DFT results

| crystal | symmetry | system | functional | result | experiment |
|---|---|---|---|---|---|
| BaPdAgGa | R3m | - | PBEsol | C13 31.19 GPa; C33 71.28 GPa; C44 13.12 GPa; ν (Hill average) 0.336; longitudinal sound velocity vl (polycrystalline) 3.337 km/s; S-wave velocity of the polycrystalline material 1.658 km/s | - |
| rhombohedral S2Sc2Se | R3m | - | r²SCAN+D3(BJ) | C13 13.47 GPa; C33 49.35 GPa; C44 12.01 GPa; ν (Hill average) 0.248 | - |
| Sc2BiS | R-3m | - | r²SCAN | C13 60.76 GPa; C33 138.0 GPa; C44 63.02 GPa; ν (Hill average) 0.252; longitudinal sound velocity vl (polycrystalline) 4.790 km/s; S-wave velocity of the polycrystalline material 2.760 km/s | - |
| ScPt2Cd | P4/mmm | on the lattice of ScPt2Zn | PBEsol | C13 178.2 GPa; C33 387.5 GPa; C44 96.18 GPa; ν (Hill average) 0.395 | - |
| rhombohedral CO2 (carbon dioxide) | R-3m | - | r²SCAN+D3(BJ) | C13 0.59 GPa; C33 26.15 GPa; C44 3.40 GPa; ν (Hill average) 0.252 | CO2 (Pa-3): Poisson's ratio 0.26 (80 K) |
| rhombohedral ordered LiMg0.5Cd0.5N | R3m | - | PBEsol | C13 79.85 GPa; C33 147.1 GPa; C44 80.00 GPa; ν (Hill average) 0.260; longitudinal sound velocity vl (polycrystalline) 6.313 km/s; S-wave velocity of the polycrystalline material 3.595 km/s | - |
| D022 Pd3Ta | I4/mmm | - | HSE06 | C13 175.2 GPa; C33 341.5 GPa; C44 121.7 GPa; ν (Hill average) 0.319; longitudinal sound velocity vl (polycrystalline) 5.107 km/s; S-wave velocity of the polycrystalline material 2.634 km/s | - |
| tetragonal AlNb2Ta | P4/mmm | - | PBEsol | C13 124.5 GPa; C33 274.2 GPa; C44 71.53 GPa; ν (Hill average) 0.319; longitudinal sound velocity vl (polycrystalline) 5.334 km/s; S-wave velocity of the polycrystalline material 2.752 km/s | - |